Simulation summary

At the r2SCAN+rVV10 level, IIrS in Pnma shows a magnetic moment of 0.00 μB/atom.
According to DFT-PBE, delafossite copper tantalum nitride has a formation energy of -0.53 eV/atom.
According to r2SCAN+U, CrF<sub>4</sub>Mn in I4<sub>1</sub>md has a magnetic moment of 0.67 μB/atom.
Experiment gives CsTe3YZn (Cmcm) a volume of 35.46 Å³/atom (153 K, diffraction). According to DFT-r2SCAN, CsTe<sub>3</sub>YZn in Cmcm has a volume of 36.9 Å³/atom.